{"compound": "AlB2-type CrB2", "space_group": "P6/mmm", "method": "BEEF-vdW", "electronic density of states near the Fermi level (within about 0.2 eV) [states/eV per atom]": 0.710, "mean magnitude of the group velocity on the Fermi surface [10⁵ m/s]": 2.995, "spin polarisation near the Fermi level [%]": 43.03, "highest spin moment of any atom [μ_B]": 1.315, "expt.": "ordered moment = 0.5 μB (for Cr, in a cycloidal order, by neutron scattering, on a very thin sample)"}
{"compound": "intermetallic Ti2Nb2MoNi", "space_group": "P4mm", "method": "HISS", "electronic density of states near the Fermi level (within about 0.2 eV) [states/eV per atom]": 0.764}